First-principles data

Crystal & Symmetry & Case & Theory & Bulk modulus B [GPa] & observed \\
\hline
VTiTa$_{2}$C$_{4}$ & Pmmm & - & PET-OMat-S (machine-learned potential) & 284 & - \\
Zn$_{2}$Hg$_{2}$CdS$_{5}$ & Imm2 & - & Stillinger-Weber (force field) & 73 & - \\
InGaSe2 & P-3m1 & - & PET-OMAD-S+D3(BJ) (machine-learned potential) & 36 & - \\
InAu & P4/mmm & input structure in space group P4/mmm & PET-OMat-S (machine-learned potential) & 65 & - \\
Sn$_{2}$PtY & P4/mmm & - & DFT (PBE) & 86 & - \\
ordered Sc$_{0.5}$In$_{0.5}$N & C2 & - & PET-OMAD-S (machine-learned potential) & 179 & - \\
CdCl2-type CoCl2 & R-3m & - & r²SCAN+rVV10 & 28 & bulk modulus = 22.9 GPa \\
1T-platinum disulfide & P$\bar{3}$m1 & keeping the PtSe$_{2}$ lattice & PBE+D3(BJ) & 25 & - \\
Y6ScAlN8 & P2/m & - & PET-MAD-S 1.6 (machine-learned potential) & 159 & - \\
cubic strontium titanate & - & - & PBEsol+U & 183 & bulk modulus = 176 GPa \\
niobium diphosphide (NbP$_{2}$) & I4/mmm & - & r2SCAN meta-GGA & 169 & - \\
TlAu3NI & P3m1 & - & PET-OMAD-S (machine-learned potential) & 25 & - \\
rocksalt zirconium nitride & Fm$\bar{3}$m & - & r2SCAN meta-GGA & 264 & bulk modulus = 248 GPa \\
diamond-cubic silicon & Fd$\bar{3}$m & P = 8 GPa & DFT (PBEsol) & 126 & Si (diamond, Fd-3m) at ambient pressure: bulk modulus = 98.8 GPa \\
L12 InAg$_{3}$ & Pm$\bar{3}$m & - & DFT (PBE) & 80 & - \\
In4Se3S & P3m1 & - & PET-MAD-S 1.6+D3(BJ) (machine-learned potential) & 30 & - \\